Computed values

Compound & Space group & System & Method & Remark & Result & measured \\
\hline
NaMg2AlSe4 & I-42m & - & DFT-r2SCAN & - & cell volume per atom 26.4 Å³ per atom & - \\
Fe$_{6}$CoSi$_{7}$ & P4/mmm, tetragonal & - & DFT-r2SCAN & - & DOS within ~0.4 eV of E$_{F}$ 0.360 states/eV per atom; spin polarization near the Fermi level 21.73 %; maximum local spin moment 0.904 μ_B & - \\
Sc$_{5}$Co$_{4}$Pd & P4/mmm, tetragonal & - & DFT-PBEsol & - & formation energy -0.45 eV/atom & - \\
Sr$_{2}$NiAg & P6$_{3}$/mmc, hexagonal & - & MACE-MPA-0 (machine-learned potential) & - & Hill shear modulus 10.23 GPa; aggregate Young's modulus Y (VRH) 26.61 GPa; single-crystal elastic constant C11 44.97 GPa; single-crystal elastic constant C12 22.68 GPa; single-crystal elastic constant C13 8.71 GPa; single-crystal elastic constant C33 35.25 GPa & - \\
C$_{6}$H$_{10}$INPbS$_{2}$ & P$\bar{1}$, triclinic & - & r²SCAN+D3(BJ) & - & harmonic mean of the directional hole effective masses 1.751 m_0 & - \\
magnesium indium sulfide (MgIn$_{2}$S$_{4}$) & P6$_{3}$mc, hexagonal & [1$\bar{1}$00] axis strained uniaxially by -1% & rev-vdW-DF2 & - & cell volume per atom 23.7 Å³ per atom & unstrained MgIn2S4 (Fd-3m): volume 21.80 Å³/atom (diffraction) \\
Ir$_{7}$Al & Fm$\bar{3}$m, cubic & - & RPA@r²SCAN & - & formation energy -0.25 eV/atom & - \\
CaZnV$_{2}$O$_{7}$ & C2, monoclinic & - & DFT-HSE06 & - & formation energy -2.48 eV/atom & - \\
MoNb5Co4Ni2 & Imm2 & - & TM & doubtful: it includes the strain energy of another functional's geometry & formation energy -0.04 eV/atom & - \\
La$_{6}$O$_{6}$SeS$_{2}$ & P$\bar{3}$1m, trigonal & - & MACE-MPA-0 (machine-learned potential) & - & single-crystal elastic constant C44 53.68 GPa; Hill-averaged Poisson ratio 0.294; v$_{L}$ (polycrystal) 5.135 km/s; speed of sound (shear waves, polycrystal) 2.771 km/s; θ$_{D}$ from elastic constants 338.0 K & - \\
CdSnSTe & R3m, rhombohedral & - & SevenNet-l3i5 (machine-learned potential) & - & min. optical phonon freq. at Γ (imag. as negative) -64.77 cm-1 & - \\
Ti2Ta2Ru2Co3Ni3 & R3m & - & DFT-r2SCAN & - & cell parameter a 4.722 angstrom; length of lattice vector c 24.26 angstrom; density ρ 10.77 g cm⁻³; average nearest-neighbor distance ⟨d$_{NN}$⟩ 2.502 angstrom & - \\
Mo2Co & I4/mcm & - & DFT-r2SCAN & - & density ρ 10.04 g cm⁻³; average nearest-neighbor distance ⟨d$_{NN}$⟩ 2.478 angstrom; cell parameter a 5.903 angstrom; length of lattice vector c 4.762 angstrom; average nearest-neighbor distance at the 15-coordinate Mo site 2.872 angstrom & - \\
SnBi$_{4}$S$_{7}$ & Cm, monoclinic & [100] axis strained uniaxially by -1.5% & DFT-HSE06 & - & computed E$_{gap}$ 0.99 eV & - \\
BaVO2H & P4/mmm & on the lattice of SrVO2H & DFT-HSE06 & - & magnetization M 0.00 μB/atom & - \\
As$_{4}$Te$_{3}$ & R$\bar{3}$m, rhombohedral & - & DFT (LDA) & - & DOS within ~0.4 eV of E$_{F}$ 0.195 states/eV per atom & - \\